r2SCAN meta-GGA predicts that ε-Ni3N (under biaxial strain of +2.4% in the (10-10) plane) has a lattice constant c of 4.342 Å, a density of 8.035 g/cm³, a mean distance to the nearest neighbour of 1.867 Å, a shortest distance from Ni to its first shell of neighbours of 1.866 Å, a longest distance from Ni to its first shell of neighbours of 1.890 Å and a strain normal to the (10-10) plane of -2.425 %. As measured, unstrained Ni3N (P6322) has a = 4.622, c = 4.306 Å. As measured, unstrained Ni3N (hexagonal, P6322) has a density of 7.66 g/cm³.
rev-vdW-DF2 predicts that monoclinic N in C2/c (uniaxial strain ∥ [001]: +1%) has a lattice constant c of 7.055 Å, a density of 1.097 g/cm³, a mean distance to the nearest neighbour of 1.108 Å, a shortest distance from N to its first shell of neighbours of 1.108 Å, a longest distance from N to its first shell of neighbours of 1.108 Å and a mean transverse strain of -0.315 %. In experiments on unstrained N (solid), the density is 1.03 g/cm³ (frozen solid).
r2SCAN meta-GGA predicts that Co2HfSi2 in I4/mmm (-1.5% biaxial strain in the (100) plane) has a lattice constant c of 9.412 Å, a density of 9.126 g/cm³, a mean distance to the nearest neighbour of 2.327 Å, a shortest distance from Si to its first shell of neighbours of 2.196 Å, a longest distance from Si to its first shell of neighbours of 2.293 Å and a strain normal to the (100) plane of 1.193 %.
DFT (PBEsol) predicts that trigonal Si2GeSn in P3m1 (under biaxial strain of -2% in the (10-10) plane) has a lattice constant c of 6.610 Å, a density of 4.420 g/cm³, a mean distance to the nearest neighbour of 2.424 Å, a shortest distance from Ge to its first shell of neighbours of 2.371 Å, a longest distance from Ge to its first shell of neighbours of 2.546 Å and a strain normal to the (10-10) plane of 1.348 %.
HSE06 hybrid DFT gives rhombohedral LaZnPO in R-3m (uniaxial strain ∥ [11-20]: -1.5%) a lattice constant c of 31.62 Å, a density of 5.676 g/cm³, a mean distance to the nearest neighbour of 2.409 Å, a shortest distance from Zn to its first shell of neighbours of 2.418 Å, a longest distance from Zn to its first shell of neighbours of 2.545 Å and a mean transverse strain of 0.396 %.
r2SCAN meta-GGA gives rhombohedral Ni3C (under biaxial strain of -1% in the (10-10) plane) a lattice constant c of 12.70 Å, a density of 8.211 g/cm³, a mean distance to the nearest neighbour of 1.860 Å, a shortest distance from Ni to its first shell of neighbours of 1.858 Å, a longest distance from Ni to its first shell of neighbours of 1.868 Å and a strain normal to the (10-10) plane of 1.251 %. As measured, unstrained Ni3C (R-3c) has a = 4.553, c = 12.92 Å. As measured, unstrained Ni3C (trigonal, R-3c) has a density of 7.957 g/cm³.
r2SCAN meta-GGA gives tetragonal Ga2Se2Te in I41md (under biaxial strain of +4.5% in the (100) plane) a lattice constant c of 11.31 Å, a density of 4.497 g/cm³, a mean distance to the nearest neighbour of 2.485 Å, a shortest distance from Te to its first shell of neighbours of 2.559 Å, a longest distance from Te to its first shell of neighbours of 2.598 Å and a strain normal to the (100) plane of -1.504 %. In the lab, unstrained Ga2Se2Te (I41md) shows a = 7.261, c = 10.72 Å (diffraction).
r2SCAN meta-GGA predicts that rhombohedral Cd3HgS2Se2 in R3m (under biaxial strain of +3% in the (10-10) plane) has a lattice constant c of 42.94 Å, a density of 5.645 g/cm³, a mean distance to the nearest neighbour of 2.609 Å, a shortest distance from Cd to its first shell of neighbours of 2.575 Å, a longest distance from Cd to its first shell of neighbours of 2.696 Å and a strain normal to the (10-10) plane of -3.292 %.
HSE06 hybrid DFT predicts that tetragonal Li2TlPO4 in I-42m (uniaxial strain ∥ [100]: -1%) has a lattice constant c of 7.286 Å, a density of 5.149 g/cm³, a mean distance to the nearest neighbour of 1.831 Å, a shortest distance from O to its first shell of neighbours of 1.549 Å, a longest distance from O to its first shell of neighbours of 1.549 Å and a mean transverse strain of 0.464 %.
r²SCAN+D3(BJ) gives rhombohedral CaS2O6 in R3 (remark: doubtful) a lattice constant c of 16.75 Å.
DFT (PBEsol) gives tetragonal LiBeAs in P4/nmm (under biaxial strain of +1.5% in the (100) plane) a lattice constant c of 6.244 Å, a density of 3.454 g/cm³, a mean distance to the nearest neighbour of 2.440 Å, a shortest distance from As to its first shell of neighbours of 2.317 Å, a longest distance from As to its first shell of neighbours of 2.343 Å and a strain normal to the (100) plane of -0.248 %. Experimentally, unstrained LiBeAs (P4/nmm) has a = 3.749, c = 6.219 Å (X-ray diffraction). Experimentally, unstrained LiBeAs (ZrSiS type, P4/nmm) has a density of 3.41 g/cm³ (single crystal).
r2SCAN meta-GGA predicts that tetragonal MgZnO2 in P4/nmm (uniaxial strain ∥ [100]: +3%) has a lattice constant c of 8.368 Å, a density of 5.221 g/cm³, a mean distance to the nearest neighbour of 2.081 Å, a shortest distance from O to its first shell of neighbours of 2.070 Å, a longest distance from O to its first shell of neighbours of 2.151 Å and a mean transverse strain of -0.699 %.
r2SCAN meta-GGA predicts that RbF2 in I4/mmm (+2% uniaxial strain along [100]) has a lattice constant c of 7.383 Å, a density of 3.629 g/cm³, a mean distance to the nearest neighbour of 2.214 Å, a shortest distance from Rb to its first shell of neighbours of 2.708 Å, a longest distance from Rb to its first shell of neighbours of 2.937 Å and a mean transverse strain of -0.604 %.
r2SCAN meta-GGA gives tetragonal TaWGeSi3 in P4mm (under biaxial strain of +0.8% in the (100) plane) a lattice constant c of 8.130 Å, a density of 9.967 g/cm³, a mean distance to the nearest neighbour of 2.650 Å, a shortest distance from Ta to its first shell of neighbours of 2.669 Å, a longest distance from Ta to its first shell of neighbours of 2.759 Å and a strain normal to the (100) plane of -0.611 %.
r2SCAN meta-GGA gives tetragonal CaIr2SiGe in I4mm (under biaxial strain of +2% in the (100) plane) a lattice constant c of 10.38 Å, a density of 9.831 g/cm³, a mean distance to the nearest neighbour of 2.554 Å, a shortest distance from Si to its first shell of neighbours of 2.356 Å, a longest distance from Si to its first shell of neighbours of 2.641 Å and a strain normal to the (100) plane of -1.230 %.
r²SCAN+D3(BJ) gives La2SeF2Cl2 in R-3m (+1.2% uniaxial strain along [1-100]) a lattice constant c of 31.05 Å, a density of 4.873 g/cm³, a mean distance to the nearest neighbour of 2.685 Å, a shortest distance from La to its first shell of neighbours of 2.421 Å, a longest distance from La to its first shell of neighbours of 2.447 Å and a mean transverse strain of -0.427 %.
r2SCAN meta-GGA predicts that KGaSi in P-6m2 has a lattice constant c of 5.444 Å, a density of 2.803 g/cm³ and a mean distance to the nearest neighbour of 2.805 Å.
r2SCAN meta-GGA predicts that tetragonal MnOsAl in P4/nmm (uniaxial strain ∥ [100]: +2%) has a lattice constant c of 9.271 Å, a density of 11.95 g/cm³, a mean distance to the nearest neighbour of 2.501 Å, a shortest distance from Al to its first shell of neighbours of 2.497 Å, a longest distance from Al to its first shell of neighbours of 2.890 Å and a mean transverse strain of -0.661 %.
r²SCAN+rVV10 gives hexagonal BN in P-6m2 (uniaxial strain ∥ [1-100]: -1.5%) (remark: doubtful) a lattice constant c of 6.504 Å. As measured, unstrained BN (α-BN, graphite type, P-6m2) has a = 2.504, c = 6.674 Å.
r2SCAN meta-GGA predicts that tetragonal SnGe7C2 in I-4m2 (under biaxial strain of -1% in the (100) plane) has a lattice constant c of 27.29 Å, a density of 5.707 g/cm³, a mean distance to the nearest neighbour of 2.247 Å, a shortest distance from Sn to its first shell of neighbours of 2.571 Å, a longest distance from Sn to its first shell of neighbours of 2.587 Å and a strain normal to the (100) plane of 1.056 %.
r2SCAN meta-GGA gives hexagonal Co3Si in P63/mmc (under biaxial strain of +2% in the (10-10) plane) a lattice constant c of 3.987 Å, a density of 8.182 g/cm³, a mean distance to the nearest neighbour of 2.428 Å, a shortest distance from Co to its first shell of neighbours of 2.427 Å, a longest distance from Co to its first shell of neighbours of 2.496 Å and a strain normal to the (10-10) plane of -1.333 %. As measured, unstrained Co3Si (P63/mmc) has a = 4.98, c = 4.07 Å (powder).
r2SCAN meta-GGA gives paratellurite (TeO2) (uniaxial strain ∥ [100]: +1.2%) a lattice constant c of 7.701 Å, a density of 5.860 g/cm³, a mean distance to the nearest neighbour of 1.884 Å, a shortest distance from O to its first shell of neighbours of 1.884 Å, a longest distance from O to its first shell of neighbours of 2.127 Å and a mean transverse strain of -0.570 %. As measured, unstrained TeO2 (P43212) has a = 4.811, c = 7.613 Å (powder X-ray diffraction). As measured, unstrained TeO2 (α (paratellurite), P41212) has a density of 6 g/cm³ (single crystal).
r2SCAN meta-GGA gives tetragonal SrCuTeF in P4/nmm (uniaxial strain ∥ [100]: +1.2%) a lattice constant c of 9.130 Å, a density of 5.950 g/cm³, a mean distance to the nearest neighbour of 2.580 Å, a shortest distance from Cu to its first shell of neighbours of 2.655 Å, a longest distance from Cu to its first shell of neighbours of 3.017 Å and a mean transverse strain of -0.380 %. In the lab, unstrained SrCuTeF (P4/nmm) shows a = 4.247, c = 9.2 Å (diffraction cell quoted from ICSD entry 183708).
r2SCAN meta-GGA gives monoclinic CsRbAuF6 in Cm (remark: doubtful: two programs disagree under PBEsol) a lattice constant c of 4.919 Å and a longest distance from Rb to its first shell of neighbours of 3.144 Å.
r2SCAN meta-GGA predicts that tetragonal WMo8 in I4/mmm (under biaxial strain of +2.4% in the (100) plane) has a lattice constant c of 3.229 Å, a density of 10.84 g/cm³, a mean distance to the nearest neighbour of 2.761 Å, a shortest distance from W to its first shell of neighbours of 2.761 Å, a longest distance from W to its first shell of neighbours of 2.761 Å and a strain normal to the (100) plane of -1.457 %.
r2SCAN meta-GGA predicts that rhombohedral InB4NAs4 in R3m (under biaxial strain of -1.2% in the (10-10) plane) has a lattice constant c of 41.66 Å, a density of 5.631 g/cm³, a mean distance to the nearest neighbour of 1.958 Å, a shortest distance from B to its first shell of neighbours of 1.534 Å, a longest distance from B to its first shell of neighbours of 2.085 Å and a strain normal to the (10-10) plane of 0.450 %.
r2SCAN meta-GGA gives trigonal CaCo2O6 in P-31m (uniaxial strain ∥ [11-20]: +0.75%) a lattice constant c of 5.018 Å, a density of 4.181 g/cm³ and a mean transverse strain of -0.283 %.
r2SCAN meta-GGA predicts that tetragonal Ba2BeN2 in I4/mmm (uniaxial strain ∥ [100]: +0.75%) has a lattice constant c of 12.12 Å, a density of 5.040 g/cm³, a mean distance to the nearest neighbour of 2.003 Å, a shortest distance from N to its first shell of neighbours of 1.544 Å, a longest distance from N to its first shell of neighbours of 1.544 Å and a mean transverse strain of -0.158 %.
DFT (PBEsol) gives orthorhombic BaCdCu2Hg in F222 (remark: doubtful) a lattice constant c of 11.24 Å.
r2SCAN meta-GGA predicts that tetragonal MnAgZnIn in P4mm (uniaxial strain ∥ [110]: -2.25%) (remark: doubtful) has a lattice constant c of 7.221 Å, a shortest distance from Ag to its first shell of neighbours of 2.719 Å and a longest distance from Ag to its first shell of neighbours of 3.198 Å.
DFT (PBEsol) gives HgIn4Sb4S in R3m (+1% uniaxial strain along [1-100]) a lattice constant c of 54.82 Å, a density of 5.925 g/cm³, a mean distance to the nearest neighbour of 2.728 Å, a shortest distance from In to its first shell of neighbours of 2.488 Å, a longest distance from In to its first shell of neighbours of 2.824 Å and a mean transverse strain of -0.311 %.
r2SCAN meta-GGA predicts that orthorhombic Hf3CO2 in Immm (remark: doubtful) has a lattice constant c of 10.15 Å and a longest distance from O to its first shell of neighbours of 2.411 Å.